First-principles data

Formula  Space group  Case  Method  Remark  Result  experiment
bismuth telluride (Bi2Te3)  No. 12  -  PBE+D3(BJ)  -  a 7.597 Å; cell length b 4.375 Å; lattice parameter c 10.54 Å; density 7.807 g/cm3; avg. NN distance r_NN 3.099 Å; average distance d_avg from Bi to the 6 nearest atoms 3.153 Å  Bi2Te3 (R-3m): density 7.8587 g/cm³ (slightly Bi-rich)
GaAlPSb  No. 160  -  PBEsol  -  a 4.088 Å; lattice parameter c 20.15 Å  -
ordered CdS0.5Se0.5  No. 166  (11-20) face, 8.0 Å thick film  PBE  -  ionization energy 5.2 eV  -
ordered Zr0.5Ti0.5Si  No. 31  (100) face, 7.5 Å thick film  PBE  -  work function φ 3.7 eV  -
Hf5TiN6  No. 164  tantalum atom occupying a hafnium lattice site (site 2 of 3), site fraction 1/20  PET-OMat-S (machine-learned potential)  -  ΔE_sub 1.7 eV  -
GST (Ge2Sb2Te5)  No. 8  -  vdW-DF-cx  -  calculated E_g 0.0 eV  Ge2Sb2Te5 (hexagonal, P-3m1): optical gap 0.5 eV
Ti3Co3Ge2Si  No. 143  aluminum atom occupying a germanium lattice site (next to 6 Co and 3 Ti), site fraction 1/6  LDA  doubtful: it includes the strain energy of another functional's geometry  ΔE_sub 0.5 eV  -
Hf2TiN3  R32  -  PBEsol  -  volume per atom 11 Å^3/atom  -
rock salt strontium selenide  -  -  r²SCAN  -  volume per atom 31 Å^3/atom  volume 30.23 Å³/atom (diffraction)
In4Se2TeS  -  2D form  PBE  doubtful  ionization energy 5.8 eV  -
Sn4P4I3Br  No. 8  -  PBE0@PBE  -  calculated E_g 1.5 eV  -
Ru4Ge3Si  R3  -  PBEsol  -  a 6.813 Å; lattice parameter c 8.238 Å  -